ZnV3O8 (Iba2): calculated and measured properties

Volume. Calculations give 12.28 Å³/atom with r2SCAN and 12.32 Å³/atom with r2SCAN+U. Experiment gives 12.44 Å³/atom (diffraction).